First-principles data

Compound & Space group & Case & Functional & Remark & Result & measured \\
\hline
MnNaTe$_{2}$ & No. 152 & - & r²SCAN & - & density 4.93 g/cm³; energy above competing phases 107 meV/atom; cohesive energy 2.86 eV/atom; states at Fermi level 0.28 per eV per atom & MnNaTe2 (P3m1): density 4.068 g/cm³ (single crystal, X-ray density, single-crystal X-ray diffraction) \\
Pa$_{2}$BaO$_{6}$ & No. 194 & - & r2SCANh & - & volume 14.8 Å³/atom & - \\
UNa$_{3}$O$_{4}$ & No. 65 & - & r2SCAN+U & - & density 5.67 g/cm³; energy above competing phases 18 meV/atom & - \\
Co$_{2}$Ni$_{3}$Zn$_{2}$Se$_{7}$ & No. 5 & - & r²SCAN & - & net moment 0.00 μB/atom & - \\
Ta$_{2}$Hf$_{2}$O$_{9}$ & No. 2 & - & HSE06 & - & computed least direct gap 4.85 eV; density 10.81 g/cm³ & - \\
Y2MnFeO6 & P21/c & - & r2SCAN+U & - & volume 11.3 Å³/atom & - \\
CaF$_{2}$ & No. 189 & - & PBE & - & volume 12.7 Å³/atom & CaF2 (Fm-3m): volume 13.58 Å³/atom (diffraction) \\
cubic BaFeO3 & Pm-3m & - & r²SCAN & the crystal is unstable & energy to give off O2 2.08 eV per molecule & - \\
NiLuO$_{3}$ perovskite & No. 14 & - & HSE06 & - & computed least direct gap 2.08 eV; density 9.10 g/cm³ & - \\
ThOsAl2Si & I4mm & - & r²SCAN & - & shear modulus 47 GPa; Young's modulus 124 GPa & - \\
HfGdN$_{2}$ & No. 227 & - & PBE & - & largest atomic moment 6.79 μB; magnetisation 0.00 T; size of the spin polarisation at Fermi level 0.0 %; lead of parallel spins over the best other order -5 meV per magnetic atom & - \\
Fe$_{2}$YB$_{2}$ & No. 139 & double counting: fixed, kelvin: 600 & PBEsol+DMFT at 600 K with a fixed double counting, paramagnetic & - & paramagnet's gap by DMFT 0.0 eV; mass enhancement by DMFT 2.0; electronic heat capacity coefficient γ by DMFT, per formula unit 34.0 mJ/(mol K²); paramagnet's largest lasting local moment along one axis by DMFT 0.8 μB; largest instantaneous local moment along one axis by DMFT 1.89 μB & - \\
KBrO3 & R3m & - & PBE & - & volume 18.8 Å³/atom & volume 16.95 Å³/atom (diffraction) \\
CsFeS$_{2}$O$_{8}$ & No. 147 & - & r²SCAN & - & energy of formation -1.70 eV/atom & - \\
SnAgCl$_{7}$ & No. 12 & - & r2SCAN+rVV10 & - & volume 25.5 Å³/atom & - \\
NbTaS$_{2}$Cl$_{6}$ & No. 2 & compare: mixture & PBE against the same mixture & - & energy in PBE above the mixture of its competing phases 38 meV per atom & - \\
PtCoS$_{2}$Br$_{2}$ & No. 166 & - & r2SCAN+rVV10 & - & energy of formation -0.52 eV/atom & - \\
NiFeGe & No. 63 & - & r²SCAN & - & volume 12.4 Å³/atom & - \\
Ga$_{2}$MgTe$_{4}$ & No. 4 & - & HSE06 & - & computed band gap 1.55 eV & - \\
BiMg$_{2}$O$_{6}$P & No. 63 & - & r2SCAN+rVV10 & - & bulk modulus 102 GPa & - \\
Ba2Ga3GeH3 & P3m1 & - & r²SCAN & - & energy of formation -0.57 eV/atom & - \\
PdRaF$_{4}$ & No. 36 & - & HSE06 & - & computed band gap 3.73 eV & - \\
LaCs$_{3}$Cl$_{6}$ & No. 225 & - & r²SCAN & - & computed least direct gap 5.44 eV & - \\
Fe$_{2}$MnMgAs$_{2}$ & No. 99 & - & r²SCAN & - & net moment 0.17 μB/atom & - \\